DFT results

* LaNi<sub>2</sub>P<sub>2</sub> (I4/mmm, tetragonal): DFT-PBEsol (remark: without LO-TO splitting) ω<sub>max</sub>(Γ) 331 cm^-1
* Ca2Pd2Si (Immm): PET-OMAD-S (machine-learned potential) (remark: without LO-TO splitting) ω<sub>max</sub>(Γ) 339 cm^-1
* CoIn (Pm-3m, cubic), in the unit cell of RhIn: MACE-MPA-0 (machine-learned potential) (remark: without LO-TO splitting) ω<sub>max</sub>(Γ) 141 cm^-1
* cerium iron silicide (CeFe2Si2) (I4/mmm): DFT-HSE06 (remark: without LO-TO splitting) ω<sub>max</sub>(Γ) 438 cm^-1
* BaK<sub>2</sub>HfSe<sub>3</sub>S (P1, triclinic): MACE-MPA-0 (machine-learned potential) (remark: without LO-TO splitting) ω<sub>max</sub>(Γ) 342 cm^-1
* BaSrNb2O6 (Fm-3m), at 5 GPa: DFT-r2SCAN (remark: without LO-TO splitting) ω<sub>max</sub>(Γ) 755 cm^-1
* ordered Mg<sub>0.5</sub>Cd<sub>0.25</sub>Zn<sub>0.25</sub>Se (Amm2, orthorhombic): r2SCAN+D3(BJ) (remark: without LO-TO splitting) ω<sub>max</sub>(Γ) 309 cm^-1
* K<sub>2</sub>Mg<sub>3</sub>SiP<sub>4</sub> (C222, orthorhombic): DFT-PBEsol (remark: without LO-TO splitting) ω<sub>max</sub>(Γ) 426 cm^-1
* In<sub>5</sub>N<sub>2</sub>PAs<sub>2</sub> (R3m, rhombohedral): DFT-PBEsol (remark: without LO-TO splitting) ω<sub>max</sub>(Γ) 506 cm^-1
* Y<sub>2</sub>ZrN<sub>3</sub> (P-3m1, trigonal), under 16 GPa: PET-OMAD-S (machine-learned potential) (remark: without LO-TO splitting) ω<sub>max</sub>(Γ) 578 cm^-1
* LaPdSb (F-43m, cubic): vdW-DF-cx+U (remark: without LO-TO splitting) ω<sub>max</sub>(Γ) 150 cm^-1
* HfRhSi<sub>2</sub> (Pmn2<sub>1</sub>, orthorhombic): DFT-PBEsol (remark: without LO-TO splitting) ω<sub>max</sub>(Γ) 409 cm^-1
* Cu<sub>2</sub>ZnSiO<sub>4</sub> (C2/m, monoclinic): SevenNet-l3i5 (machine-learned potential) (remark: without LO-TO splitting) ω<sub>max</sub>(Γ) 754 cm^-1
* CsMg4PAs2 (P4/mmm), +2% biaxial strain in the (100) plane: vdW-DF3-opt1 (remark: without LO-TO splitting) ω<sub>max</sub>(Γ) 314 cm^-1
* Zr<sub>2</sub>Ti<sub>2</sub>CoIrSi<sub>4</sub> (C222, orthorhombic): DFT-PBEsol (remark: without LO-TO splitting) ω<sub>max</sub>(Γ) 527 cm^-1
* RbPN2 (Fd-3m): MACE-MPA-0 (machine-learned potential) (remark: without LO-TO splitting) ω<sub>max</sub>(Γ) 1152 cm^-1
* Rb<sub>2</sub>NaRhI<sub>4</sub>Br<sub>2</sub> (C2/m, monoclinic): DFT-PBEsol (remark: without LO-TO splitting) ω<sub>max</sub>(Γ) 244 cm^-1
* Bi<sub>2</sub>Se<sub>3</sub> (P2<sub>1</sub>/m, monoclinic), -4.5% (100) biaxial strain: DFT-r2SCAN (remark: without LO-TO splitting) ω<sub>max</sub>(Γ) 187 cm^-1 [experiment: unstrained Bi2Se3 (rhombohedral, R-3m): highest zone-centre phonon 174 cm⁻¹ (Raman spectroscopy)]
* α-Pt<sub>2</sub>Si: PET-OMAD-S (machine-learned potential) (remark: without LO-TO splitting) ω<sub>max</sub>(Γ) 320 cm^-1
* GeSi<sub>6</sub>C (P3m1, trigonal), +0.5% (0001) biaxial strain: DFT-r2SCAN (remark: without LO-TO splitting) ω<sub>max</sub>(Γ) 643 cm^-1
* ScFe<sub>4</sub>Au (F-43m, cubic): DFT-r2SCAN (remark: without LO-TO splitting) ω<sub>max</sub>(Γ) 343 cm^-1
* YLuO<sub>2</sub>H<sub>2</sub> (P-4m2, tetragonal), in the unit cell of LaYO<sub>2</sub>H<sub>2</sub>: DFT-PBEsol (remark: without LO-TO splitting) ω<sub>max</sub>(Γ) 1009 cm^-1
* strontium cadmium oxide (SrCdO2) (R-3m): DFT-r2SCAN (remark: without LO-TO splitting) ω<sub>max</sub>(Γ) 443 cm^-1
* BaSnTeO<sub>6</sub> (P-6c2, hexagonal): vdW-DF2 (remark: without LO-TO splitting) ω<sub>max</sub>(Γ) 606 cm^-1